DFT results

Crystal & Symmetry & Case & Functional & Remark & Result & measured \\
\hline
cubic Ba2ZrSnO6 & Fm-3m & (001) plane strained biaxially by +2% & PET-OMat-S (machine-learned potential) & - & strain energy 10.05 meV/atom; half-trace of the in-plane stress tensor (compression negative) 5.192 GPa & - \\
rhombohedral ZrSi2N4 & R3m & - & GGA-PBEsol & - & effective mass of electrons 0.82 mₑ & - \\
rhombohedral In3GaO6 & R3 & strained +1.2% in shear between [0001] and [11-20] & GGA-PBE & - & strain energy 0.325 meV/atom; τ 0.697 GPa & - \\
tetragonal Ba3Si4 & P42/mnm & (110) plane strained biaxially by -0.75% & GGA-PBEsol & - & strain along the (110) plane normal 0.643 % & - \\
rhombohedral ScInGa2O6 & R3 & +1% [1-100] uniaxial strain & GGA-PBEsol & - & a-axis length 5.254 Å; c 13.75 Å; ρ_calc 6.032 g/cm³; average nearest-neighbour interatomic distance 1.970 Å; shortest In–neighbor distance in the first coordination shell 2.110 Å; largest In–ligand distance in the first coordination shell 2.261 Å & - \\
Cr & Im-3m & - & DFT-LDA & - & K0 305 GPa & bulk modulus 160 GPa (bcc) \\
orthorhombic Ba2GaVO6 & Pmm2 & - & GGA-PBE & doubtful & effective mass of electrons 1.08 mₑ & - \\
monoclinic Ge2STe & Pm & (001) plane strained biaxially by +1.6% & GGA-PBE & - & average volume per atom 26.8 Å³ per atom & - \\
orthorhombic CdHgS2 & Pmn21 & - & GGA-PBE & - & ρ_calc 5.921 g/cm³; average nearest-neighbour interatomic distance 2.573 Å; a-axis length 4.218 Å; b 8.421 Å; c 5.956 Å; average nearest-neighbor distance at the 4-coordinate S site 2.580 Å & - \\
monoclinic InGaAl2O6 & Cm & (010) plane strained biaxially by -1.5% & GGA-PBEsol & - & effective mass of electrons 0.30 mₑ & - \\
W3MoO12 & I4mm & +0.75% biaxial strain in the (100) plane & GGA-PBEsol & - & c 7.936 Å; ρ_calc 6.166 g/cm³; average nearest-neighbour interatomic distance 1.828 Å; shortest Mo–neighbor distance in the first coordination shell 1.732 Å; largest Mo–ligand distance in the first coordination shell 1.910 Å; strain along the (100) plane normal -0.114 % & - \\
orthorhombic SrCaZr2O6 & Cmmm & - & r²SCAN & - & formation energy per atom -3.54 eV/atom & - \\
MgSiO3 & R32 & +2.4% uniaxial strain along [1-100] & GGA-PBE & doubtful & hole effective mass (harmonic mean over directions) 2.551 mₑ & - \\
orthorhombic SnMgSSe & Pmm2 & same cell size and shape as PbMgSSe & revPBE & - & theoretical minimum direct band gap 1.353 eV & - \\
TaWS2Se2 & P-6m2 & - & r²SCAN & - & density of electronic states g(E) within roughly 0.2 eV on either side of the Fermi level 0.417 states/eV per atom & - \\
orthorhombic BeSnCTe & I212121 & at a pressure of 1.5 GPa & MACE-MPA-0 (machine-learned potential) & - & average volume per atom 18.7 Å³ per atom & - \\
PbSrHfZrO6 & F-43m & - & GGA-PBE & - & formation energy per atom -2.99 eV/atom & - \\
rhombohedral SiGe & R-3m & +1% [0001] uniaxial strain & HSE06@PBE & - & theoretical band gap Eg 0.91 eV & Si0.5Ge0.5 (alloy, amorphous): optical gap 1.45 eV (film, hydrogenated a-Si,Ge:H, about 50 at.% Ge, glow discharge, Tauc plot) \\
hexagonal TiHfSi & P63/mmc & - & GGA-PBEsol & - & lowest Γ-point phonon frequency excluding acoustic modes (imaginary reported as negative) 110.0 cm⁻¹ & - \\
trigonal Li3Ag3PAs & P3m1 & at a pressure of 20 GPa & r²SCAN & - & theoretical band gap Eg 0.00 eV & - \\
rhombohedral AgCoO2 (silver cobaltite) & R-3m & - & GGA-PBEsol & - & theoretical band gap Eg 0.24 eV & - \\
rhombohedral CuGaO2 (copper(I) gallium oxide) & R3m & (0001) plane strained biaxially by +3% & MACE-MPA-0 (machine-learned potential) & - & average volume per atom 12.9 Å³ per atom & unstrained CuGaO2 (R-3m): volume 11.32 Å³/atom (diffraction) \\
orthorhombic In2GaP3 & Imm2 & -1.6% [010] uniaxial strain & PBEsol+D3 & - & theoretical band gap Eg 0.90 eV & - \\
tetragonal SrYCoO4 & I4mm & - & GGA-PBEsol & - & average volume per atom 11.6 Å³ per atom & - \\
monoclinic CoNi2Cu & P2/m & - & GGA-PBEsol & - & shortest Ni–neighbor distance in the first coordination shell 2.442 Å; largest Ni–ligand distance in the first coordination shell 2.481 Å & - \\
CuInSi & I4mm & - & rev-vdW-DF2 & - & ρ_calc 6.552 g/cm³; average nearest-neighbour interatomic distance 2.665 Å; a-axis length 2.998 Å; c 11.65 Å; average nearest-neighbor distance at the 13-coordinate Si site 2.946 Å & - \\
trigonal TiSnS3Se & P3m1 & (0001) plane strained biaxially by +0.8% & HSE & doubtful: the step to a band edge, which was taken from another method's bands, may not hold here & theoretical band gap Eg 0.64 eV & - \\
Al7P2As5 & R3m & - & PET-OMAD-S (machine-learned potential) & - & GH 37.60 GPa; aggregate Young's modulus Y (VRH) 95.99 GPa; elastic stiffness constant C11 129.8 GPa; elastic stiffness constant C12 46.63 GPa; elastic stiffness constant C13 38.21 GPa; elastic stiffness constant C33 138.3 GPa & - \\
InGaS2 & P3m1 & - & DFT-LDA & - & hole effective mass (harmonic mean over directions) 0.385 mₑ & - \\
rhombohedral Li2MgMn3O8 & R-3m & (0001) plane strained biaxially by -0.8% & GGA-PBEsol & - & maximum site-projected spin moment 2.725 Bohr magnetons & unstrained Li2MgMn3O8 (cation-ordered cubic spinel, P4332): ordered moment 3 μB (powder, for Mn, 1.8 K, SQUID magnetisation isotherm up to 7 T) \\
Ti3C2Ge & P63/mmc & -2% uniaxial strain along [1-100] & GGA-PBEsol & - & density of electronic states g(E) within roughly 0.4 eV on either side of the Fermi level 0.308 states/eV per atom; strain energy 5.725 meV/atom; σ_uniaxial (tensile > 0) -7.010 GPa & - \\
rhombohedral LiYF4 (lithium yttrium tetrafluoride) & R-3m & - & GGA-PBE & - & ρ_calc 3.597 g/cm³; average nearest-neighbour interatomic distance 2.252 Å; a-axis length 3.914 Å; c 17.94 Å; average nearest-neighbor distance at the 8-coordinate Li site 2.414 Å & LiYF4 (I41/a): density 3.995 g/cm³ (single crystal) \\